Computed values

MACE-MPA-0 (machine-learned potential) gives LaScTa2O8 [#8] (under uniaxial strain of +2% in the [100] direction) a volume of 14.1 Å³ per atom.
PBE gives HfZrSi2O8 [#21] (under uniaxial strain of +0.5% in the [100] direction) a volume of 11.6 Å³ per atom.
PBEsol predicts that ZrMn2 [#227] has a volume of 13.8 Å³ per atom.
rigid-ion Morse (force field) predicts that GeSi2O6 [#5] has a volume of 13.7 Å³ per atom.
PBEsol gives Y4AlN5 [#139] a volume of 13.4 Å³ per atom.
PBE+D3 predicts that In2PAs [#8] has a volume of 27.5 Å³ per atom.
PBEsol gives TaSiCSn [P3m1] (at 15 GPa) a volume of 15.0 Å³ per atom.
PET-OMat-S (machine-learned potential) gives Li2Pd [#191] a volume of 14.0 Å³ per atom. Experimentally, it has a volume of 14.09 Å³/atom (diffraction).
PET-OMat-S (machine-learned potential) gives HfNbNi2 [#123] (at p = 9 GPa) a volume of 14.5 Å³ per atom.
PBEsol predicts that HfZr3O8 [#121] ((110) in-plane biaxial strain of +0.75%) has a volume of 11.2 Å³ per atom.
GFN1-xTB (tight binding) predicts that Ga3AlP4 [#38] (at p = 6 GPa) has a volume of 20.6 Å³ per atom.
RPBE predicts that Al2PAs [P3m1] has a volume of 22.6 Å³ per atom.